Calculated properties

| formula | symmetry | case | theory | mean atomic volume [Å3/atom] | expt. |
|---|---|---|---|---|---|
| HfWS4 | Cmmm | at p = 1 GPa | MACE-MPA-0 (machine-learned potential) | 20.2 | - |
| Ca2AgSn | Amm2 | - | PBEsol | 27.2 | - |
| Ta5ZrC3Si3 | Cm | - | SevenNet-0 (machine-learned potential) | 14.4 | - |
| open-framework Si (Si24) | - | - | SCC-DFTB (tight binding) | 22.0 | Si (Fd-3m): volume 20.02 Å³/atom (diffraction) |